Computed values

Within r2SCAN, substitutional Te on the P site (Te(P)) in zincblende gallium phosphide (1 in 27) is found to have a unit cell dimension a of 5.474 Å, an average of the 4 shortest interatomic distances from the doping site of 2.642 Å and an atomic volume change ΔΩ/Ω0 of 1.215 %. LiC (Immm) (under -1.5% of biaxial strain in the (100) plane) was studied in PBE, where its unit cell dimension a equals 3.655 Å, its cell parameter along the b axis equals 4.757 Å and its unit-cell edge length c equals 5.286 Å. Measurements on LiC (Immm) find a = 3.652, b = 4.831, c = 5.434 Å (diffraction, on the paper's own axes). Within PBE, 3C-SiC (F-43m) is found to have a unit cell dimension a of 4.386 Å. In the lab, it shows a = 4.359 Å (β (fcc)). Within PBEsol, substitutional O on the N site (O(N)) (next to 3 V) in V3Ga3N8 (P-6, no. 174) (1 in 16) is found to have a unit cell dimension a of 8.163 Å, a unit-cell edge length c of 3.123 Å, an average of the 3 shortest interatomic distances from the doping site of 1.888 Å and an atomic volume change ΔΩ/Ω0 of 0.296 %. MgZnO2 (C2/m) was studied in PBEsol, where its unit cell dimension a equals 9.957 Å, its cell parameter along the b axis equals 3.003 Å and its unit-cell edge length c equals 5.186 Å. indium monotelluride (InTe) (P6_3/mmc, no. 194) was studied in PBE, where its unit cell dimension a equals 4.328 Å, its unit-cell edge length c equals 7.672 Å, its density equals 6.468 g/cc, its mean nearest-neighbour (NN) spacing equals 3.150 Å and its shortest interatomic distance equals 3.150 Å. When InTe (tetragonal, I4/mcm) is measured, the density is 6.29 g/cm³. Within PBE, Ti substituting for Nb in delta′-NbN (P63/mmc) (5.56% Ti) is found to have a unit cell dimension a of 2.981 Å, a unit-cell edge length c of 5.546 Å, an average of the 6 shortest interatomic distances from the doping site of 2.201 Å and an atomic volume change ΔΩ/Ω0 of -0.579 %. Substitutional N on the O site (N(O)) (site 1 of 4) in SnZnCdO4 (Pmc2_1, no. 26) (6.25% N) was studied in PBE, where its unit cell dimension a equals 3.313 Å, its cell parameter along the b axis equals 5.295 Å, its unit-cell edge length c equals 10.96 Å, its average of the 3 shortest interatomic distances from the doping site equals 2.149 Å and its atomic volume change ΔΩ/Ω0 equals 1.921 %.